Calculated properties

According to DFT-r2SCAN, InGaAlSb3 in P3m1 (+1.5% biaxial strain in the (0001) plane) has a calculated E_gap of 0.00 eV.

According to DFT-HSE06, Sc₂GaN₃ in P3̄m1, no. 164 has a calculated E_gap of 1.88 eV.

According to GW (G0W0 from PBEsol), Sn₄S₂TeSe in Pm, no. 6 has a calculated E_gap of 0.52 eV.

According to HSE06@PBE, GeSiN2O in P21 (+2% uniaxial strain along [010]) has a calculated E_gap of 5.12 eV.

Experimentally, Ca (Fm-3m) at ambient pressure has a band gap of 0 eV (a metal, no gap). According to DFT-PBE, fcc Ca in Fm-3m (at 4 GPa) has a calculated E_gap of 0.00 eV.

According to DFT-PBE, Ca4AlBi in P4mm has a calculated E_gap of 0.00 eV.

According to HSE06@PBE, Ga₂AlSb₃ in I4̄m2, no. 119 has a calculated E_gap of 1.03 eV.

At the DFT-PBEsol level, Li₂TaNbO₆ in R3, no. 146 shows a calculated E_gap of 3.48 eV.

At the HSE06@PBE level, Pb₂ZrSnO₆ in R3m, no. 160 shows a calculated E_gap of 4.46 eV.

Experimentally, LiGaS2 (Pna21) has a band gap of 4.15 eV. At the HSE06@PBE level, LiGaS₂ in P2₁, no. 4 shows a calculated E_gap of 3.53 eV.

At the HSE06@PBE level, MgSnZn2O4 in Cm (+3% uniaxial strain along [001]) shows a calculated E_gap of 1.95 eV.

According to GW (G0W0 from PBE), B1 LiH ((001) biaxial strain, ε = -2%) has a calculated E_gap of 4.50 eV.